{"compound": "PdCu4In", "space_group": "F-43m, #216", "method": "rMS-RPBEl", "remark": "doubtful: it includes the strain energy of another functional's geometry", "enthalpy of formation [eV/atom]": -0.10}
{"compound": "Na2SnS2Te", "space_group": "Imm2, #44", "method": "PET-OMat-S (machine-learned potential)", "remark": "without LO-TO splitting", "highest-frequency Γ mode without LO–TO splitting [cm^-1]": 359}
{"compound": "Ba2Ca2ZnCd", "space_group": "Amm2", "method": "PET-OMat-S (machine-learned potential)", "minimum optical phonon frequency ω_min at the Γ point (imaginary modes negative) [cm^-1]": 36.51}
{"compound": "Mn3AlTe6", "space_group": "Pm, #6", "system": "at p = 3 GPa", "method": "SevenNet-0 (machine-learned potential)", "mean atomic volume [A^3/atom]": 23.5}
{"compound": "VNO2F6", "space_group": "Cmmm", "method": "r2SCAN+D3(BJ)", "mean atomic volume [A^3/atom]": 12.0}
{"compound": "NaAg3HfTe4", "space_group": "P-43m, #215", "system": "+0.8% [001] uniaxial strain", "method": "HSE06", "mean atomic volume [A^3/atom]": 33.2}
{"compound": "SnH3Cl", "space_group": "Cmc21, #36", "system": "at p = 1 GPa", "method": "DD-RSH-CAM", "theoretical bandgap energy [eV]": 6.98}
{"compound": "isoferroplatinum (FePt3)", "system": "-0.8% [111] uniaxial strain", "method": "MEAM (force field)", "remark": "not the ground state", "elastic strain energy [meV atom⁻¹]": 0.699, "applied uniaxial stress (σ > 0 for tension) [GPa]": -1.975}
{"compound": "MnFe2Pd2Ni7", "space_group": "Pmm2", "system": "-1.5% biaxial strain in the (001) plane", "method": "vdW-DF", "electronic DOS in a window of about ±0.4 eV centered on the Fermi energy [states/eV per atom]": 0.807, "degree of spin polarisation around EF [%]": -42.56, "maximum atom-resolved spin moment [μ_B]": 3.408}
{"compound": "Al2B6N5P3", "space_group": "P3m1, #156", "system": "+1% [1-100] uniaxial strain", "method": "PBEsol", "theoretical bandgap energy [eV]": 0.00}
{"compound": "LaHg2Tl", "space_group": "Fm-3m, #225", "method": "PBEsol", "enthalpy of formation [eV/atom]": -0.49}
{"compound": "ZnCdMnNbO6", "space_group": "P1, #1", "system": "non-spin-polarized", "method": "BLYP+U", "remark": "doubtful: it includes the strain energy of another functional's geometry", "energy relative to the FM-initialized state [meV per Mn atom]": 2927}
{"compound": "ZrTiO4 (zirconium titanate)", "space_group": "I41md, #109", "system": "at p = 6 GPa", "method": "PBEsol", "static dielectric constant ε0": 98.9, "measured": "ZrTiO4 (Pbcn) at ambient pressure: static permittivity = 42 (ceramic, at 7 GHz)"}
{"compound": "Ta11Cr", "space_group": "Cmmm", "system": "+0.8% biaxial strain in the (001) plane", "method": "PBEsol", "electronic DOS in a window of about ±0.4 eV centered on the Fermi energy [states/eV per atom]": 1.253, "elastic strain energy [meV atom⁻¹]": 1.828, "average in-plane stress (tensile positive) [GPa]": 2.019}
{"compound": "FeC4O4", "space_group": "Ibam, #72", "system": "+1% [100] uniaxial strain", "method": "r2SCAN+rVV10", "hole effective mass (harmonic mean over directions) [mₑ]": 2.736, "elastic strain energy [meV atom⁻¹]": -0.043, "applied uniaxial stress (σ > 0 for tension) [GPa]": 0.248}
{"compound": "SnO (tin monoxide)", "space_group": "Pmn21, #31", "system": "biaxial ε∥ = -1%, (100) plane", "method": "HSE06+D3(BJ)", "mean atomic volume [A^3/atom]": 17.7, "measured": "unstrained SnO (P4/nmm): volume = 17.46 Å³/atom (diffraction)"}
{"compound": "C26H16Se2", "space_group": "P2/c, #13", "method": "r2SCAN+D4", "electron effective mass m* [mₑ]": 2.38}
{"compound": "PbBi2S4", "space_group": "Cmcm, #63", "method": "MS-B86bl", "50th-percentile optical transition energy [eV]": 3.094}
{"compound": "Mg4WTe3O16", "space_group": "C2, #5", "system": "biaxial ε∥ = -3%, (001) plane", "method": "RS-DDH", "theoretical bandgap energy [eV]": 5.09}
{"compound": "ZrFeZn5", "space_group": "P4/mmm", "method": "r2SCAN", "mean atomic volume [A^3/atom]": 16.1}
{"compound": "MgGeAs2", "space_group": "I-42d", "system": "at 0.5 GPa", "method": "PET-OMAD-S (machine-learned potential)", "mean atomic volume [A^3/atom]": 24.4}
{"compound": "Zn2Hg2S3Te", "space_group": "R3m", "method": "r2SCAN", "enthalpy of formation [eV/atom]": -0.44}
{"compound": "Ag2AuCu5", "space_group": "Amm2, #38", "method": "r2SCAN", "mean atomic volume [A^3/atom]": 13.7}
{"compound": "87R-silicon carbide", "method": "PET-OMAD-S (machine-learned potential)", "enthalpy of formation [eV/atom]": -0.27, "measured": "SiC (3C, F-43m): formation enthalpy = -62.7 kJ/mol, or -0.325 eV/atom (298 K)"}
{"compound": "Cr3Si-type Nb3Si", "system": "biaxial ε∥ = -1.5%, (001) plane", "method": "PBEsol", "remark": "doubtful", "elastic strain energy [meV atom⁻¹]": 8.995}
{"compound": "Sc3Sb2Te", "space_group": "C2/m, #12", "system": "Immm ordering", "method": "SCAN+rVV10", "electronic DOS in a window of about ±0.4 eV centered on the Fermi energy [states/eV per atom]": 0.433}
{"compound": "In2MoO6", "space_group": "I-42m, #121", "method": "HSE06", "mean atomic volume [A^3/atom]": 12.9}
{"compound": "IrBO3", "space_group": "R-3c, #167", "method": "LAK", "absorption edge at α = 10 μm⁻¹ [eV]": 2.568, "power reflection coefficient at 589 nm [%]": 20.00, "refractive index at a wavelength of 589 nm": 2.618, "optical constant k at λ = 589 nm": 0.001, "refractive index at a wavelength of 193 nm": 2.779, "optical constant k at λ = 193 nm": 0.487}
{"compound": "Ba7Sc3N2", "space_group": "I4/mmm, #139", "method": "PET-MAD-S 1.6 (machine-learned potential)", "single-crystal elastic constant C44 [GPa]": 4.95, "Poisson's ratio from the Hill-averaged bulk and shear moduli": 0.374}
{"compound": "BaCuGa2", "space_group": "Cmcm", "method": "r2SCAN", "Debye temperature from elastic constants [K]": 244.8}
{"compound": "PdNi2", "space_group": "P-3m1, #164", "system": "biaxially strained by +1.5% in the (0001) plane, cell otherwise fixed", "method": "rMS-RPBEl", "electronic DOS in a window of about ±0.2 eV centered on the Fermi energy [states/eV per atom]": 1.207, "mean Fermi velocity ⟨vF⟩ [10⁵ m/s]": 3.066, "degree of spin polarisation around EF [%]": -71.65, "maximum atom-resolved spin moment [μ_B]": 0.844}
{"compound": "CsBiS2", "space_group": "R3m, #160", "method": "WC", "theoretical bandgap energy [eV]": 1.11, "measured": "CsBiS2 (γ): band gap = 1.1 eV"}